First-principles data

* BeNa6O4 in P63mc: r2SCAN+rVV10 atomic volume 11.5 A^3/atom
* IrCo in P-6m2, no spin: r²SCAN atomic volume 12.3 A^3/atom
* ScAuSi in P-6m2: r2SCAN+rVV10 atomic volume 17.5 A^3/atom [experimental value: volume 17.42 Å³/atom (diffraction)]
* AlInSe3 in P61: r2SCAN+rVV10 atomic volume 26.6 A^3/atom
* Ho2PSe in Pmmn: r²SCAN atomic volume 22.8 A^3/atom
* PdCd24Hg7Te32 in P2: r2SCAN+rVV10 atomic volume 34.4 A^3/atom
* In2GeTe in I-42d: r2SCANh atomic volume 32.5 A^3/atom
* TlF3 in Pnma: r2SCAN+rVV10 atomic volume 12.2 A^3/atom [experimental value: volume 12.25 Å³/atom (diffraction)]